DFT results

* Sc5Se4Si (I4/m), (100) surface, 17.1-Å-thick slab: optB88-vdW (remark: doubtful: it includes the strain energy of another functional's geometry) E_surf 1.05 J/m2
* Cs3O4Pt (I4/mmm), F at the O position, 1/16 substitution: BEEF-vdW density of states within about 0.4 eV of the Fermi energy 0.884 states/eV per atom
* Ag2CdGeTe4 (I-4), neutral antisite Cd on the Ge sublattice, vs. pure elements, 32 atoms/cell: LDA (remark: doubtful: it includes the strain energy of another functional's geometry) energy of formation -0.03 eV
* NaO2 (Pa-3), (110) surface, 7.7-Å-thick slab: MGGAC electron affinity χ 3.19 eV
* Br10CoY6 (P-1), (001) surface, 8.4-Å-thick slab: HISS highest spin magnetic moment among all atomic sites 1.331 μ_B
* GaPtV (I4mm), (110) surface, 9.8-Å-thick slab: HSE density of states within about 0.2 eV of the Fermi energy 0.477 states/eV per atom
* Ga8Te2Se5S (P1), Cl substituting for Te (site 2 of 2), 1 in 4: SOGGA (remark: doubtful) computed max. energy gap near EF 0.397 eV
* HgSeTeZn (P3m1), (11-20) surface, 4.3-Å-thick slab: r²SCAN ionization energy 5.77 eV
* Ir4NiRh5 (P4/mmm), (110) surface, 5.7-Å-thick slab: r²SCAN work function 5.13 eV
* AsPt3Y (I4mm), (100) surface, 6.0-Å-thick slab: HSE computed bandgap 0.00 eV
* La2Rh3PtP4 (C222), Ru substituting for Rh (4-fold site), 1 in 9: GGA-PBEsol substitutional energy 0.29 eV
* AgNi4S8 (F-43m), (001) surface, 14.4-Å-thick slab: GGA-PBEsol E_surf 0.34 J/m2
* Al7P4Sb3 (R3), neutral Sb-site vacancy, vs. pure elements, 42 atoms/cell: LDA (remark: doubtful: it includes the strain energy of another functional's geometry) energy of formation 3.66 eV
* Ca2SrZn9 (C2/m), Mg at the Zn position (site 3 of 3), 1/27 substitution: HISS density of states within about 0.4 eV of the Fermi energy 0.339 states/eV per atom
* C5W3Zr3 (Cm), Hf at the Zr position (site 1 of 2), 16.7% Hf doping: optB88-vdW density of states within about 0.4 eV of the Fermi energy 0.374 states/eV per atom
* CsF6HgNa (P312), (11-20) surface, 5.9-Å-thick slab: GGA-PBEsol (remark: doubtful: the gap is so narrow that the bands may be crossed or inverted) computed bandgap 0.12 eV
* Ag2Al2S3Se (C2), Sb at the S position (site 1 of 2), 1/12 substitution: optB88-vdW total spin magnetic moment of the cell 0.991 μ_B, highest spin magnetic moment among all atomic sites 0.440 μ_B
* TlAlI4 (P21/c), neutral I vacancy (site 4 of 4), 24-atom cell: DD-r2SCANH computed max. energy gap near EF 2.801 eV, computed gap between the highest occupied and lowest unoccupied levels 2.801 eV, total spin magnetic moment of the cell 1 μ_B, highest spin magnetic moment among all atomic sites 0.178 μ_B
* AgCuF6 (R-3), (10-10) surface, 6.1-Å-thick slab: r²SCAN electron affinity χ 8.62 eV
* CoS6Ti3 (R-3), neutral antisite Co on the S sublattice, cell size N_atoms = 30: HSE spin polarisation in the vicinity of the Fermi level -61.25 %, total spin magnetic moment of the cell 4.086 μ_B, highest spin magnetic moment among all atomic sites 2.163 μ_B
* pyrochlore O7Sc2Si2 (Fd-3m): rigid-ion Morse (force field) atomic volume 9.7 A^3/atom [measured: O7Sc2Si2 (C2/m): volume = 11.47 Å³/atom (diffraction)]
* Cu2TeBr6 (R-3), sheet, 2 layers: PET-MAD-S 1.6+D3(BJ) (machine-learned potential) cleavage energy 0.25 J/m2
* BiCuO3 (P21/c): r²SCAN computed min. direct gap 0.984 eV
* C3CrMoW (P3m1), neutral Cr-site vacancy, cell size N_atoms = 24: PBEsol+DMFT max. long-lived d moment (PM state) 0.310 μ_B, largest instantaneous d-shell magnetic moment 1.874 μ_B